Simulation summary

K1 La2 O6 Pa1 (space group P6₃/mmc) / r²SCAN / atomic volume: 16.2 Å³/atom
LiTlO (space group R-3m) / rev-vdW-DF2 / atomic volume: 15.7 Å³/atom
Cs2 F3 Li1 (space group Cmcm) / r²SCAN / atomic volume: 20.6 Å³/atom
Ba2(IO3)(OH)3 (space group P31m) / r2SCAN+rVV10 / atomic volume: 13.6 Å³/atom
Br6 Cs2 W1 (space group Fm3̄m) / r2SCAN+rVV10 / atomic volume: 33.6 Å³/atom; vs measured: volume 34.34 Å³/atom (diffraction)
Ac1 As3 Ba1 Ni3 O1 (space group P4/nmm) / r²SCAN / atomic volume: 19.5 Å³/atom
NbOBr3 (space group Imm2) / r2SCAN+D4 / atomic volume: 28.0 Å³/atom
B1 C4 K1 N4 (space group I4₁/a) / r2SCAN+rVV10 / atomic volume: 16.5 Å³/atom
RbInO2 (space group R-3m) / r2SCAN+rVV10 / atomic volume: 15.3 Å³/atom
Ag2MgSe2 (space group P-3m1) / r²SCAN / atomic volume: 21.1 Å³/atom
As1 K1 Sn1 (space group R3m) / HSE06+D3 / atomic volume: 29.8 Å³/atom; vs measured: As1 K1 Sn1 (P63mc): volume 31.13 Å³/atom (diffraction)
Hf1 P2 (space group Pnma) / r²SCAN / atomic volume: 16.4 Å³/atom
dolomite CaMg(CO₃)₂ (space group R3̄) / r²SCAN / atomic volume: 10.7 Å³/atom; vs measured: volume 10.67 Å³/atom (297 K, diffraction)
Cl2 N1 P1 (space group P3₁21) / r2SCAN+D4 / atomic volume: 23.1 Å³/atom; vs measured: Cl2 N1 P1 (Pnma): volume 22.48 Å³/atom (120 K, diffraction)
Ca3 P1 Sb1 (space group Pm3̄m) / r2SCAN+rVV10 / atomic volume: 30.7 Å³/atom
Ba2 Cu1 P2 Pt1 (space group P6̄m2) / r2SCAN+rVV10 / atomic volume: 23.5 Å³/atom
As1 Cu1 Si1 Zr1 (space group P4/nmm) / r²SCAN / atomic volume: 16.2 Å³/atom
Cu2ZnSiS4 (space group Pmn21) / r²SCAN / atomic volume: 17.9 Å³/atom; vs measured: volume 18.26 Å³/atom (296 K, diffraction)
O3 Te1 Tl2 (space group Pmn2₁) / r²SCAN / atomic volume: 21.7 Å³/atom; vs measured: O3 Te1 Tl2 (Pban): volume 20.17 Å³/atom (298 K, diffraction)
Ac1 Ag1 Sb2 (space group Imm2) / r2SCAN+rVV10 / atomic volume: 28.3 Å³/atom
Si4B2As4O17 (space group Cm) / r2SCAN+rVV10 / atomic volume: 12.6 Å³/atom
Cu1 Ga1 P4 Si2 (space group Pmn2₁) / r²SCAN / atomic volume: 18.4 Å³/atom
Nb3 O12 Rb4 Sb1 (space group R3̄m) / r²SCAN / atomic volume: 13.1 Å³/atom
Ag2Nb4O11 (space group Cc) / r²SCAN / atomic volume: 12.2 Å³/atom; vs measured: volume 12.12 Å³/atom (diffraction)
orthorhombic LaInO₃ (space group Pnma) / r²SCAN / atomic volume: 14.1 Å³/atom; vs measured: volume 13.97 Å³/atom (295 K, diffraction)
Cu1 S2 Sc1 (space group R3̄m) / r²SCAN / atomic volume: 21.7 Å³/atom; vs measured: Cu1 S2 Sc1 (P3m1): volume 18.40 Å³/atom (diffraction)
Au7 Co1 Cu2 O2 Pt1 (space group R3m) / r2SCAN+rVV10 / atomic volume: 14.3 Å³/atom
Al1 Li1 O6 Te2 (space group P3m1) / r²SCAN / atomic volume: 13.2 Å³/atom
AgNbO3 (space group Pmc21) / r²SCAN / atomic volume: 12.3 Å³/atom; vs measured: AgNbO3 (Pbcm): volume 12.15 Å³/atom (292 K, diffraction)
Ga2 Rh2 Sr1 (space group I4/mmm) / PBE / atomic volume: 19.8 Å³/atom
TiCuSn (space group P63mc) / r²SCAN / atomic volume: 16.8 Å³/atom
Ca2 Cs2 F7 K1 (space group I4/mmm) / HSE06 / atomic volume: 20.0 Å³/atom